Simulation summary

EAM (force field) run on Pt2Ag3 [I4/mmm] finished: volume per atom = 16 Å³ per atom
MS-PBEl run on Li2TlAsSe4 [I-42m] finished: volume per atom = 27 Å³ per atom
vdW-DF2 run on LaTaO4 (lanthanum tantalate) [I4_1/a] finished: volume per atom = 15 Å³ per atom; vs experiment: LaTaO4 (Cmc21): volume = 13.61 Å³/atom (diffraction)
r²SCAN run on Ti4Co4Cu4Ga2AlIn [I-42m] finished: volume per atom = 13 Å³ per atom
MACE-MPA-0 (machine-learned potential) run on Ru8Si [C2/m] finished: volume per atom = 14 Å³ per atom
r2SCAN+D3(BJ) run on ordered Ga0.5Al0.5Te0.375Se0.125S0.5 [P3m1] finished: volume per atom = 25 Å³ per atom
HSE06 run on AgBiOSe [P4/nmm] finished: volume per atom = 19 Å³ per atom
PBEsol run on TiTaB3 [Cmcm] finished: volume per atom = 9 Å³ per atom
PBEsol run on Sc4GaC2Sb [P-6m2] finished: volume per atom = 17 Å³ per atom
MACE-MPA-0 (machine-learned potential) run on Sc2Co3Si [P63/mmc] finished: volume per atom = 14 Å³ per atom; vs experiment: volume = 13.96 Å³/atom (diffraction)
r²SCAN run on Ba2CaS3 [Immm] finished: volume per atom = 30 Å³ per atom
MACE-MPA-0 (machine-learned potential) run on Rb2P2MnS6 [P2_1/c] finished: volume per atom = 27 Å³ per atom; vs experiment: volume = 25.81 Å³/atom (293 K, diffraction)
PET-MAD-S 1.6 (machine-learned potential) run on PbSn5Se2S4 [C2] finished: volume per atom = 26 Å³ per atom
B1WC run on ZnSnPSb [Cc] finished: volume per atom = 26 Å³ per atom
EAM (force field) run on Ta6Ag3Au [Amm2] (remark: doubtful: it relaxed to a cell whose proportions differ from the given one's by over 8%) finished: volume per atom = 18 Å³ per atom
r²SCAN run on TaRu2 [I4_1/amd] finished: volume per atom = 15 Å³ per atom
PET-OMat-S (machine-learned potential) run on Sc2Ti2Cu8In3Ga [I4/mmm] finished: volume per atom = 16 Å³ per atom
r²SCAN run on Ga6N3PAs2 [P31m] finished: volume per atom = 16 Å³ per atom
PBEsol run on Au3Ag2In2 [C2/m] finished: volume per atom = 18 Å³ per atom
PET-OMat-S (machine-learned potential) run on ScTa2Ru [Immm] finished: volume per atom = 18 Å³ per atom
LDA run on BaSrSi [F-43m] finished: volume per atom = 37 Å³ per atom
r²SCAN run on PtPd4 [I4/m] finished: volume per atom = 15 Å³ per atom
PBEsol run on ordered ScIn0.5Ga2Al0.5As4 [Pm] finished: volume per atom = 25 Å³ per atom
PBEsol run on Cs2NbSeCl5 [I4mm] finished: volume per atom = 31 Å³ per atom
r2SCAN+rVV10 run on SrRuFeO6 [P312] finished: volume per atom = 13 Å³ per atom
PBEsol run on Ti2CoIrGe2 [Pmc2_1] finished: volume per atom = 14 Å³ per atom
PBEsol run on NbRuSi [P-62m] finished: volume per atom = 14 Å³ per atom
r²SCAN run on Ni8Te [I4/mmm] finished: volume per atom = 12 Å³ per atom
PBEsol run on ScPtIn2 [Cmcm] finished: volume per atom = 20 Å³ per atom
LDA run on AsSeBr [P2_1/m] finished: volume per atom = 25 Å³ per atom
PET-OMat-S (machine-learned potential) run on LiCd2ScTe4 [Fmm2] finished: volume per atom = 35 Å³ per atom
r²SCAN run on WPt4 [I4/m] finished: volume per atom = 15 Å³ per atom